## Ag2PbSe2 (P-3m1, #164)
DFT-r2SCAN results
computed smallest direct gap: 0.720 eV

## rock-salt NaCl (Fm-3m, #225)
DFT-PBEsol results
computed smallest direct gap: 4.990 eV
experiment: band gap 8.75 eV (rock salt, mostly low-temperature values)

## SrYScTe4 (P2/m), +1.6% biaxial strain in the (001) plane
HLE17 results
computed smallest direct gap: 1.216 eV

## CdPb4STe4 (R-3m, #166)
r2SCAN0+SOC results
computed smallest direct gap: 0.983 eV

## ZnPb3Se2Te2 (R-3m, #166), in the Pb3CdSe2Te2 lattice
rev-vdW-DF2 results
computed smallest direct gap: 0.313 eV

## ordered Sc0.25Ga0.5Al0.25N (Amm2, #38), [100] axis strained uniaxially by +1.5%
DD-RSH-CAM results
computed smallest direct gap: 4.193 eV

## Pb3Ge2Se2Te3 (R3m), on the lattice of Pb3Sn2Se2Te3
DFT-HSE06 results
computed smallest direct gap: 1.223 eV

## ZrSi2C3 (Imm2)
DFT-HSE06 results
computed smallest direct gap: 1.115 eV
hole mass (harmonic mean over directions): 0.839 m_e

## Al3P2As (P3m1, #156), pressure: 2 GPa
DFT-HSE06 results
computed smallest direct gap: 3.302 eV

## ordered In0.5Al0.5P0.5As0.5 (R3m, #160), under biaxial strain of +3% in the (0001) plane, other dimensions fixed
DFT-r2SCAN results
computed smallest direct gap: 1.308 eV

## HgBaRbAs (F-43m, #216)
TASK results
computed smallest direct gap: 1.857 eV

## LuSeO3F (P21/m)
DFT-HSE06 results
computed smallest direct gap: 5.645 eV

## Sn3SeS5 (P3m1, #156)
GW (G0W0 from HSE06) results
computed smallest direct gap: 2.453 eV

## zinc-blende cadmium telluride (F-43m, #216), applied [110]–[001] shear of +0.75%
DFT-HSE06 results
computed smallest direct gap: 1.497 eV
experiment: unstrained CdTe (F-43m): band gap 1.5 eV (single crystal, 300 K, photoacoustic absorption edge)

## ordered Mg0.5Zn0.5S0.75Se0.25 (P3m1, #156), +2% [11-20] uniaxial strain, lateral dimensions fixed
DFT (LDA) results
computed smallest direct gap: 1.723 eV

## HfW2O8 (P-3m1), +1.6% biaxial strain in the (0001) plane, other dimensions held
r2SCAN+D3(BJ)-ATM+SOC results
computed smallest direct gap: 4.116 eV